First-principles data

According to r2SCANh, Mg2HgO3 in P42/mmc has a calculated E_gap of 1.64 eV. According to DFT-HSE06, ordered Hg0.5Zn0.5Te in Pmc21 has a calculated E_gap of 0.97 eV. According to LMBJ, Cd5S2Se2Te in I-4m2 has a calculated E_gap of 1.74 eV. At the DFT (LDA) level, Sc2HfGa5 in I4mm shows a calculated E_gap of 0.00 eV. According to DSH, BaIn2O4 in Fd-3m (pressure: 6 GPa) has a calculated E_gap of 4.52 eV. In experiments on BaIn2O4 (monoclinic, P21/c) at ambient pressure, the band gap is 2.8 eV (powder, diffuse reflectance). At the DFT-HSE06 level, ordered Hg0.125Zn0.875Se in P3m1 (in the unit cell of HgZn7S8) shows a calculated E_gap of 1.79 eV. According to HSE12, LaYBi2 in R-3m (+1% biaxial strain in the (10-10) plane) has a calculated E_gap of 0.00 eV. According to DFT (LDA), TiTa5Pt2 in P-4m2 has a calculated E_gap of 0.00 eV. According to DFT-HSE06, La2NbAsO8 in I-4m2 ((100) plane strained biaxially by -1%) has a calculated E_gap of 6.05 eV. At the r2SCAN+rVV10 level, ZnCdAs2O7 in Cc shows a calculated E_gap of 2.61 eV. According to rVV10+SOC, CsY2TlS4 in P-6m2 (in the unit cell of CsY2TlSe4) has a calculated E_gap of 1.60 eV. At the DFT-r2SCAN level, Sr2CN2BrI in Cm (on the lattice of Ba2CN2BrI) shows a calculated E_gap of 3.96 eV. According to DFT (LDA), Ga2BiAsO8 in Cmmm (remark: doubtful: the gap is so narrow that the bands may be crossed or inverted) has a calculated E_gap of 0.11 eV. According to DFT-HSE06, CaPd2Sn in C2/m has a calculated E_gap of 0.00 eV. According to GW (G₀W₀@r2SCAN), MgCdTeS in Pm has a calculated E_gap of 2.25 eV. According to DFT-PBEsol, A15 V3Al (-0.75% [110] uniaxial strain) has a calculated E_gap of 0.00 eV. Measurements on unstrained V3Al (A15, Pm-3n) find a band gap of 0 eV (a metal, no gap).